Compound & Symmetry & Functional & Volume [Å³ per atom] & lab value \\
\hline
Pd4Co2Cr & C2/m & r²SCAN & 14 & - \\
MnMg4Te5 & I-4 & r2SCAN+rVV10 & 33 & - \\
CsPdSe & C2/m & r²SCAN & 32 & - \\
TiS5 & Cmcm & r2SCAN+rVV10 & 20 & - \\
WTa2ScC4 & P4/mmm & r²SCAN & 11 & - \\
Sc4Cs5O8 & Cmmm & r2SCAN+rVV10 & 26 & - \\
AgCu2TaTe2S2 & Cmm2 & r²SCAN & 26 & - \\
YZnPO8S & I-4m2 & r²SCAN & 11 & - \\
Co5Fe3V3Ta5Li3Si8 & R3m & r²SCAN & 13 & - \\
Ga4As2O9 & P2/m & HSEsol & 12 & - \\
TbRbS2 & R-3m & r²SCAN & 28 & volume 27.48 Å³/atom (293 K, diffraction) \\
Ti2Ge3As & Amm2 & r²SCAN & 16 & - \\
Ti3Ba4O10 & C2/c & r²SCAN & 17 & - \\
HfO2 & Pbca & r²SCAN & 13 & volume 11.04 Å³/atom (diffraction) \\
BiHg4Ni16Fe9 & P4/mmm & r²SCAN & 14 & - \\
PbSm2ZrO7 & Imma & r²SCAN & 14 & - \\
VLaO4 & Pbcn & r²SCAN & 14 & VLaO4 (P21/c): volume 13.90 Å³/atom (293 K, diffraction) \\
MoCa7O7 & P4/nmm & r²SCAN & 14 & - \\
Ge3P2Se3 & R3m & r2SCAN+D4 & 23 & - \\
La6Y13Pt45 & R3m & r²SCAN & 19 & - \\
Fe6ZrYB4 & Pmmm & r²SCAN & 11 & - \\
Ga9Co10Mn & I4/m & r²SCAN & 12 & - \\
VTi11Si6 & P-31m & r²SCAN & 15 & - \\
Sn3CaO7 & P-1 & HSEsol & 12 & - \\